| compound | symmetry | system | theory | remark | result | expt. |
|---|---|---|---|---|---|---|
| ordered MoSe0.5Te1.5 | P21/m | - | r2SCAN+D3(BJ) | - | volume 24.7 Å³/atom | - |
| Pb4S3Se | I4/mmm | - | PBE | doubtful: the gap is so narrow that the bands may be inverted | hole mass (harmonic mean over directions) 0.100 m_e | - |
| rutile-type PdF2 | P42/mnm | - | LDA | - | density of states within about 0.2 eV of the Fermi level 0.763 states/eV per atom | - |
| CoNi4Si10 | R-3m | under uniaxial strain of +1% in the [0001] direction | PBEsol | - | density of states within about 0.4 eV of the Fermi level 0.234 states/eV per atom; energy relative to the unstrained cell 1.009 meV/atom; uniaxial stress, positive in tension 2.425 GPa | - |
| CrN2Zr | P-6m2 | - | PBE | - | mean Fermi velocity 1.630 10⁵ m/s | - |
| Ba2ZnTeO6 | Fm-3m | -1% biaxial strain in the (001) plane | HSE06@PBE | - | computed smallest direct gap 2.400 eV | - |
| Nb2RuCu | P4/mmm | - | PBEsol | - | lowest optical phonon at the zone centre (negative if imaginary) 117.8 cm⁻¹ | - |
| B2CoFe2Ni | Pma2 | - | PET-OMat-S (machine-learned potential) | - | volume 8.9 Å³/atom | - |
| MoN4Nb2Ti | P3m1 | -1% (11-20) biaxial strain | PBEsol | - | volume 10.1 Å³/atom | - |
| MgO4Sn3 | - | two-dimensional structure | TPSS | - | computed smallest direct gap 2.923 eV | - |
| CN2Zr3 | C2/m | C2/m ordered phase, 50% dissimilar pairs | SevenNet-l3i5 (machine-learned potential) | - | energy relative to the C2/m order with 44% unlike pairs 1.209 meV/atom | - |
| As4GaIn2Y | Pmm2 | - | MACE-MPA-0 (machine-learned potential) | - | formation energy -0.32 eV/atom | - |
| L12 Pd3Sn | - | - | MACE-MPA-0 (machine-learned potential) | - | volume 16.7 Å³/atom | volume = 15.71 Å³/atom (diffraction) |
| Co2FeMn | P2/m | ε = +3% along [100], all other strain components zero | PBE | - | net magnetic moment 2.21 μB/atom | - |
| antiperovskite La3InN | Pm-3m | - | r2SCAN | without LO-TO splitting | highest zone-center phonon frequency 292 cm-1 | - |
| CdPbS2 | R-3m | - | LDA | - | computed band gap 0.75 eV | - |
| ordered Al0.75In0.25Sb | P-43m | - | rev-vdW-DF2 | - | computed smallest direct gap 0.740 eV | - |
| wurtzite lithium bromide | - | - | PBEsol | - | lowest optical phonon at the zone centre (negative if imaginary) 42.77 cm⁻¹; mean electronic relative permittivity 2.845; long-wavelength refractive index (mean over directions) 1.687; birefringence (extraordinary less ordinary index) 0.013 | LiBr (Fm-3m): electronic permittivity = 3.19 (square of refractive index, labelled sodium D line); LiBr (cubic, Fm-3m): refractive index = 1.778 (single crystal, at 1000 nm, 298 K) |
| GeSi2C2Sn | Imm2 | - | PBE | - | formation energy 0.35 eV/atom | - |
| zinc dichloride (ZnCl2) | R-3m | at 1 gigapascals | PBE+D3(BJ) | - | static dielectric constant 9.0 | - |
| CdTe | P63/mmc | - | r2SCAN+rVV10 | doubtful: it includes the strain energy of another functional's geometry | formation energy -0.36 eV/atom | CdTe (zincblende, F-43m): formation enthalpy = -22.1 kcal/mol |
| ordered Cd0.25Mg0.75S0.625Se0.375 | P3m1 | - | PBEsol | - | volume 24.4 Å³/atom | - |
| ordered W0.5Mo0.5N | P63/mmc | under biaxial strain of +1.5% in the (0001) plane, other dimensions fixed | PET-OMat-S (machine-learned potential) | - | energy relative to the unstrained cell 12.11 meV/atom; mean in-plane stress, positive in tension 12.24 GPa | - |
| beta-tetraphosphorus pentasulfide | - | ε = +1.5% along [001], all other strain components zero | r2SCAN+D3(BJ) | doubtful | mean electron effective mass 0.88 m_e | - |